{"formula": "Mg2CuAu3Zn10", "sg": "Cm", "xc": "r2SCAN meta-GGA", "formation energy from the elements [eV atom⁻¹]": -0.2}
{"formula": "Mg2La3Sn", "sg": "Cmmm", "xc": "M06-SX", "density of states within about 0.2 eV of the Fermi energy [states/eV per atom]": 0.633}
{"formula": "vacancy-ordered double perovskite Rb2TeCl6", "sg": "Fm-3m", "xc": "HSE06@PBE", "theoretical VBM–CBM gap [eV]": 3.3, "experiment": "optical gap = 2.38 eV (300 K, diffuse reflectance)"}
{"formula": "CsRbSrH4", "sg": "Cmcm", "xc": "GGA-PBEsol", "electron effective mass m* [m₀]": 0.73}